Simulation summary

hybrid DFT (HSE06) predicts that KBiS2 (potassium bismuth sulfide) (space group R-3m) has a calculated smallest direct band-gap energy Eg,dir of 2.48 eV, a ρ of 4.77 g/cm³ and a formation energy with respect to competing phases of -59 meV atom⁻¹. Measurements on KBiS2 (alloy, Fm-3m) find a band gap of 1.23 eV (diffuse reflectance).
r²SCAN+rVV10 predicts that monazite-type lanthanum vanadate has an E_f of -3.3 eV atom⁻¹.
r²SCAN+rVV10 predicts that MgInGaSe4 (space group I-4) has a net magnetization of 0.0 μB per atom.
hybrid DFT (HSE06) gives Ba3Mg4Cd2As6 (space group P31m) a calculated smallest direct band-gap energy Eg,dir of 1.60 eV.
hybrid DFT (HSE06) gives LiBiSe2 (space group Fd-3m) a calculated energy gap of 2.1 eV.
DFT (r2SCAN) predicts that LaRuSi2 (space group P2_1/m) has an E_f of -0.9 eV atom⁻¹.
DFT (r2SCAN) predicts that BeSnN2 (space group Pna2_1) has a net magnetization of 0.0 μB per atom.
DFT (r2SCAN) gives La2GaAl2Sn (space group Imm2) an atomic volume of 26 Å^3/atom.